According to PBEsol, hexagonal La₂O₂S (#164) ((11-20) in-plane biaxial strain of +2.4%) has a volume of 19.7 Å³ per atom. Measurements on unstrained La2O2S (P-3m1) find a volume of 19.70 Å³/atom (diffraction). According to PBEsol, Mo1 Si4 Ti3 (#47) ((010) in-plane biaxial strain of -1.5%) (remark: doubtful) has an energy relative to the unstrained cell of 6.801 meV/atom.